Simulation summary

[r2SCAN+SOC] MgRh6Si4 (P-6m2): atomic volume = 14.0 A^3/atom
[DFT-HSE06] Mo3PtRh2 (P3m1, no. 156): atomic volume = 14.7 A^3/atom
[MACE-MPA-0 (machine-learned potential)] strontium monoaluminate (P6322, no. 182): atomic volume = 14.5 A^3/atom; vs measured: SrAl2O4 (P21): volume 13.71 Å³/atom (diffraction)
[DFT-r2SCAN] HgIn2Te3Se (Cm): atomic volume = 34.6 A^3/atom
[DFT-PBEsol] ordered Ti2Mg0.5Cd0.5 (Cmmm, no. 65): atomic volume = 17.8 A^3/atom
[r2SCAN+rVV10] CuMg3Ni2 (Cmmm, no. 65): atomic volume = 14.0 A^3/atom
[DFT-r2SCAN] SrIrZn (P-6m2): atomic volume = 22.9 A^3/atom
[r2SCAN0] BrF3PdRb2 (Amm2, no. 38): atomic volume = 22.4 A^3/atom
[PET-OMAD-S (machine-learned potential)] Au3GaLa2 (Pmm2, no. 25) (remark: doubtful: it relaxed to a cell whose proportions differ from the given one's by over 8%): atomic volume = 22.8 A^3/atom
[MACE-MPA-0 (machine-learned potential)] ordered Rb0.5K0.5LiSe (P4mm, no. 99), +3% biaxial strain in the (110) plane: atomic volume = 27.2 A^3/atom
[HSE12] Ga3V2 (C2/m, no. 12): atomic volume = 14.2 A^3/atom
[r2SCAN+rVV10] titanium nitride bromide (R-3m, no. 166), -2% uniaxial strain along [11-20]: atomic volume = 16.0 A^3/atom; vs measured: unstrained TiNBr (Pmmn): volume 18.26 Å³/atom (diffraction)